First-principles data

orthorhombic SnGe$_{9}$ (Imm2), -3% biaxial strain in the (100) plane; r2SCAN meta-GGA; volume: 23 Å³ per atom
monoclinic Ni$_{2}$GeSi (P2$_{1}$), +1% biaxial strain in the (001) plane; r2SCAN meta-GGA; density of states within about 0.2 eV of the Fermi level: 0.333 states/eV per atom; energy relative to the unstrained cell: 1.095 meV/atom; mean in-plane stress, positive in tension: 1.428 GPa
hexagonal TaWMo$_{2}$As$_{4}$ (P$\bar{6}$m2); SevenNet-l3i5 (machine-learned potential) (remark: without LO-TO splitting); highest zone-center phonon: 264 cm⁻¹
monoclinic TiHfCN (Cm); GGA-PBEsol; formation energy: -1.5 eV per atom
orthorhombic CuGaSSe (Pmm2); r2SCAN meta-GGA; electron effective mass: 0.12 electron masses
rhombohedral Zn$_{3}$InScO$_{6}$ (R3m); GGA-PBEsol; electron effective mass: 0.26 electron masses
NaSb (P4/mmm), -1% biaxial strain in the (001) plane; WC; density of states within about 0.2 eV of the Fermi level: 0.290 states/eV per atom; mean Fermi velocity: 11.96 10⁵ m/s
trigonal Ge$_{2}$InBiTe$_{5}$ (P3m1); DFT-LDA; density of states within about 0.2 eV of the Fermi level: 0.328 states/eV per atom
monoclinic Nb$_{2}$MoGe$_{2}$Si$_{4}$ (Cm); GGA-PBE; formation energy: -0.4 eV per atom
rhombohedral Y$_{3}$BiMn$_{4}$O$_{14}$ (R$\bar{3}$m); PBE+U; volume: 12 Å³ per atom
monoclinic W$_{2}$MoSi$_{6}$ (C2/m); PET-MAD-S 1.6 (machine-learned potential); volume: 13 Å³ per atom
rhombohedral AuAg$_{2}$PdIn (R3m), -3.6% biaxial strain in the (0001) plane; MACE-MPA-0 (machine-learned potential); energy relative to the unstrained cell: 16.45 meV/atom; mean in-plane stress, positive in tension: -4.328 GPa
monoclinic HfO$_{2}$ (C2/m); r2SCAN meta-GGA; shortest distance from O to its first shell of neighbours: 1.908 Å; longest distance from O to its first shell of neighbours: 2.221 Å
hexagonal Mg$_{17}$La$_{2}$ (P6$_{3}$/mmc), -3% biaxial strain in the (11-20) plane, other dimensions held; GGA-PBE; density of states within about 0.4 eV of the Fermi level: 0.445 states/eV per atom; energy relative to the unstrained cell: 14.29 meV/atom; mean in-plane stress, positive in tension: -3.290 GPa
rock-salt ScBi (Fm-3m); PW91; density of states within about 0.2 eV of the Fermi level: 0.197 states/eV per atom; mean Fermi velocity: 6.001 10⁵ m/s
full-Heusler FeCo$_{2}$Si, +1% biaxial strain in the (001) plane, other dimensions held; GGA-PBEsol; mean Fermi velocity: 2.737 10⁵ m/s; largest spin moment on one atom: 2.702 μB; energy relative to the unstrained cell: 2.622 meV/atom; mean in-plane stress, positive in tension: 4.662 GPa; vs observed: unstrained FeCo2Si (L2_1 full Heusler, Fm-3m): ordered moment = 2.6 μB (for Fe, 300 K, XMCD at L2)
monoclinic Al$_{3}$InN$_{4}$ (Cm), -0.75% uniaxial strain along [010]; r2SCAN meta-GGA (remark: doubtful); hole mass (harmonic mean over directions): 0.857 m_e
trigonal Mg$_{6}$S$_{5}$Se (P3m1), -1% biaxial strain in the (10-10) plane; GGA-PBEsol; calculated smallest direct gap: 2.658 eV
trigonal CrTaS$_{2}$Se$_{2}$ (P3m1), -1.5% biaxial strain in the (0001) plane; rev-vdW-DF2; volume: 19 Å³ per atom
orthorhombic Si$_{2}$N$_{2}$O (Imm2); GGA-PBE; lattice constant a: 2.916 Å; lattice constant b: 8.889 Å; lattice constant c: 4.738 Å; density: 2.710 g/cm³; mean distance to the nearest neighbour: 1.677 Å; vs observed: Si2N2O (orthorhombic, Cmc21): density = 2.81 g/cm³ (theoretical density)
double perovskite Ba$_{2}$YNbO$_{6}$, +0.75% biaxial strain in the (110) plane; GGA-PBEsol; volume: 15 Å³ per atom; vs observed: unstrained Ba2YNbO6 (Fm-3m): volume = 14.99 Å³/atom (diffraction)
trigonal ScGe$_{2}$SbTe$_{5}$ (P3m1); DFT-LDA; calculated smallest direct gap: 0.446 eV
rhombohedral Bi$_{8}$Te$_{9}$ (R$\bar{3}$m); PBE+D3(BJ); volume: 34 Å³ per atom; vs observed: volume = 34.02 Å³/atom (diffraction)
monoclinic GeSi$_{2}$ (Cm); HSEsol; calculated smallest direct gap: 1.063 eV